First-principles data

crystal	space group	system	theory	volume [Å³ per atom]	measured
TaWMoIr	#216	-	vdW-DF-cx	15.8	-
BAlSb2	#115	-	vdW-DF-cx	23.9	-
BaAlSiH	#156	-	PBEsol	20.3	-
K2NiF4-type Ba2SnO4	-	+1.6% uniaxial strain along [001]	PBEsol	16.3	unstrained Ba2SnO4 (I4/mmm): volume = 16.17 Å³/atom (diffraction)
MgC2	I4/mmm	-	PBE	12.5	-
white tin (Sn)	-	at 1.5 GPa	PET-MAD-S 1.6 (machine-learned potential)	26.8	Sn (I41/amd) at ambient pressure: volume = 27.06 Å³/atom (298 K, diffraction)
zircon LuVO4	-	-	PBEsol	12.7	volume = 12.80 Å³/atom (298 K, diffraction)
GaBP2	#156	-	PBEsol+D3	15.6	-
LuIn3	Pm-3m	-	PET-OMAD-S (machine-learned potential)	23.2	volume = 23.59 Å³/atom (diffraction)
zinc-blende ZnS	-	-0.8% uniaxial strain along [111]	Stillinger-Weber (force field)	19.7	unstrained ZnS (F-43m): volume = 19.09 Å³/atom (diffraction)
Au2SnIn	#156	-	PBEsol	23.2	-
face-centered cubic Ir	-	+1.5% biaxial strain in the (001) plane	PBEsol	14.3	unstrained Ir (Fm-3m): volume = 14.15 Å³/atom (diffraction)